## Ca3ZnTa4N4O8 [P-42m]
DFT-PBEsol results
atomic volume: 11.9 Å^3/atom

## AuCa₂O₂Cl [R3̄m, no. 166]
DFT-r2SCAN results
atomic volume: 18.9 Å^3/atom

## Cu₂GeSSe₂ [Cmc2₁, no. 36]
DFT-PBEsol results
atomic volume: 20.0 Å^3/atom

## FeSi-type RuSi
DFT-HSE06 results
atomic volume: 12.8 Å^3/atom

## AlIn₂La₆ [P6̄2m, no. 189]
PET-MAD-S 1.6 (machine-learned potential) results
atomic volume: 33.1 Å^3/atom

## Sn₂FeLiO₆ [R3, no. 146]
MS-B86bl results
atomic volume: 11.4 Å^3/atom

## TaTiSe₄ [P1̄, no. 2]
r2SCAN+rVV10 results
atomic volume: 22.2 Å^3/atom

## Cu8Ni4In3Sn [I4mm]
DFT-HSE06 results
atomic volume: 13.7 Å^3/atom

## Pd₆RhPtMn [Cm, no. 8]
MACE-MPA-0 (machine-learned potential) results
remark: not the ground state
atomic volume: 15.2 Å^3/atom

## LuY2Fe6Co3 [R-3m]
DFT-PBEsol results
atomic volume: 14.2 Å^3/atom

## Al₂Ca₃Ge₄ [C2/m, no. 12]
DFT-r2SCAN results
atomic volume: 22.2 Å^3/atom

## Ga₂ZnAuBa [I4̄m2, no. 119]
PET-OMat-S (machine-learned potential) results
atomic volume: 23.3 Å^3/atom

## TaKO₃ [R3̄, no. 148]
DFT-HSE06 results
atomic volume: 15.3 Å^3/atom
measured: TaKO3 (Pm-3m): volume = 12.69 Å³/atom (298 K, diffraction)

## CuCo₅Ti₂ [I4/mmm, no. 139]
DFT-r2SCAN results
remark: doubtful
atomic volume: 11.6 Å^3/atom

## Ti5Fe4Ga [P4/mmm]
DFT-r2SCAN results
atomic volume: 13.2 Å^3/atom

## ordered Ag₂Si₀.₅Ge₀.₅SeTe₂ [Cm, no. 8]
DFT-r2SCAN results
atomic volume: 28.9 Å^3/atom